First-principles data

| Formula | Symmetry | Case | lab value | Theory | Remark | Result |
|---|---|---|---|---|---|---|
| trigonal platinum ditelluride | P$\bar{3}$m1, #164 | - | - | DFT (LDA) | - | average DOS within approximately ±0.2 eV of the Fermi level 0.442 states/eV per atom |
| tetragonal La$_2$MnAlO$_6$ | P4/mmm, #123 | - | - | DFT-PBE | - | average DOS within approximately ±0.2 eV of the Fermi level 0.209 states/eV per atom; largest single-site spin moment (m$_{max}$) 2.674 μ_B |
| monoclinic Ni$_4$SiGe$_3$ | Pm, #6 | uniaxially strained by +1% along [010] | - | DFT-r2SCAN | - | average DOS within approximately ±0.2 eV of the Fermi level 0.265 states/eV per atom; ΔE vs. the undeformed cell 0.560 meV atom⁻¹; tension-positive uniaxial stress 1.293 GPa |
| monoclinic Ag$_3$In$_3$SnSb | Pm, #6 | biaxial ε$_∥$ = -1.2%, (010) plane | - | DFT-r2SCAN | - | average DOS within approximately ±0.2 eV of the Fermi level 0.353 states/eV per atom; ΔE vs. the undeformed cell 0.760 meV atom⁻¹; average of the two in-plane principal stresses (tension taken as positive) -0.469 GPa |
| AgAl | P63/mmc | on the lattice of CoAl | - | DFT-PBE | - | average DOS within approximately ±0.2 eV of the Fermi level 0.265 states/eV per atom |
| rhombohedral AuRuC$_2$O$_6$ | R$\bar{3}$, #148 | - | - | DFT (LDA) | - | average DOS within approximately ±0.2 eV of the Fermi level 0.527 states/eV per atom; spin polarization near the Fermi level -61.42 %; largest single-site spin moment (m$_{max}$) 0.610 μ_B |
| trigonal GaAlNAs | P3m1, #156 | - | - | DFT-PBEsol | - | average DOS within approximately ±0.2 eV of the Fermi level 0.092 states/eV per atom |
| cubic Ta$_3$Au | Pm$\bar{3}$n, #223 | lattice fixed to that of V$_3$Au | - | DFT (LDA) | - | average DOS within approximately ±0.2 eV of the Fermi level 0.929 states/eV per atom |
| Ag3Cu3Sn2 | Pmm2 | +1% biaxial strain in the (001) plane | - | DFT-PBEsol | - | average DOS within approximately ±0.2 eV of the Fermi level 0.255 states/eV per atom; average of the two in-plane principal stresses (tension taken as positive) 1.021 GPa |
| trigonal Hf$_2$S$_2$SeTe | P3m1, #156 | biaxial ε$_∥$ = +2.4%, (0001) plane | - | rev-vdW-DF2 | doubtful | average DOS within approximately ±0.2 eV of the Fermi level 0.278 states/eV per atom |
| rhombohedral Hf$_3$Nb$_2$C$_5$ | R$\bar{3}$m, #166 | pressure: 5 GPa | - | DFT-PBEsol | - | average DOS within approximately ±0.2 eV of the Fermi level 0.287 states/eV per atom |
| NbSSe | - | two-dimensional (2D) nanosheet | - | GFN1-xTB (tight binding) | - | average DOS within approximately ±0.2 eV of the Fermi level 1.535 states/eV per atom |
| tetragonal HfZrN$_2$ | P4/mmm, #123 | biaxial ε$_∥$ = -0.8%, (001) plane | - | DFT-PBE | - | average DOS within approximately ±0.2 eV of the Fermi level 0.313 states/eV per atom; average Fermi velocity 10.00 10⁵ m/s; ΔE vs. the undeformed cell 2.824 meV atom⁻¹; average of the two in-plane principal stresses (tension taken as positive) -4.904 GPa |
| AgGa | Pm-3m | - | - | vdW-DF-cx | - | average DOS within approximately ±0.2 eV of the Fermi level 0.355 states/eV per atom; average Fermi velocity 12.00 10⁵ m/s |
| C15 TiCo2 | Fd-3m | - | - | DFT-PBE | - | average DOS within approximately ±0.2 eV of the Fermi level 1.295 states/eV per atom |
| NbAl2 | P6/mmm | - | - | DFT-PBEsol | - | average DOS within approximately ±0.2 eV of the Fermi level 0.584 states/eV per atom; average Fermi velocity 4.233 10⁵ m/s; VRH shear modulus G 63.08 GPa; E$_{Hill}$ 164.5 GPa; elastic tensor component C$_{11}$ 197.3 GPa; elastic tensor component C$_{12}$ 125.8 GPa |
| In | I4/mmm | at 4 GPa | In (I4/mmm) at ambient pressure: plasma energy = 10.9 eV (unrestricted Drude plus two-Lorentz fit) | DFT-PBE | - | average DOS within approximately ±0.2 eV of the Fermi level 0.436 states/eV per atom; average Fermi velocity 15.35 10⁵ m/s; orientationally averaged unscreened plasma frequency 10.94 eV; bare in-plane plasma frequency ω$_p$,ab 11.15 eV; bare c-axis plasma frequency ω$_p$,c 10.49 eV; direction-averaged resistivity scaling figure of merit (ρ$_{0λ}$) 6.823 10⁻¹⁶ Ω m² |
| alpha-ThSi2-type lanthanum disilicide | - | - | - | LAK | - | average DOS within approximately ±0.2 eV of the Fermi level 0.441 states/eV per atom |
| nickel(II) telluride | - | two-dimensional (2D) nanosheet, isotropic in-plane strain of +1.2% | - | DFT-r2SCAN | - | average DOS within approximately ±0.2 eV of the Fermi level 0.821 states/eV per atom; mean normal membrane stress (tension positive) 0.531 N/m |
| tetragonal CSi$_5$ | I$\bar{4}$m2, #119 | [100]–[001] shear strain: +2.25% | - | GFN1-xTB (tight binding) | - | average DOS within approximately ±0.2 eV of the Fermi level 0.048 states/eV per atom; ΔE vs. the undeformed cell 2.048 meV atom⁻¹; shearing stress 1.629 GPa |
| tetragonal MgZr$_2$N$_3$I | P4/mmm, #123 | - | - | BLYP | - | average DOS within approximately ±0.2 eV of the Fermi level 0.245 states/eV per atom |
| monoclinic Fe$_3$Ni$_3$C$_2$ | C2, #5 | uniaxially strained by -4.5% along [001] | - | DFT-PBE | - | average DOS within approximately ±0.2 eV of the Fermi level 0.813 states/eV per atom; spin polarization near the Fermi level -31.07 %; largest single-site spin moment (m$_{max}$) 1.964 μ_B |
| LaTiAl2O6 | R32 | - | - | DFT-PBE | - | average DOS within approximately ±0.2 eV of the Fermi level 0.300 states/eV per atom; spin polarization near the Fermi level 100 %; largest single-site spin moment (m$_{max}$) 0.921 μ_B |
| rhombohedral cadmium tin phosphide | R3m, #160 | - | - | r2SCAN+rVV10 | - | average DOS within approximately ±0.2 eV of the Fermi level 0.092 states/eV per atom |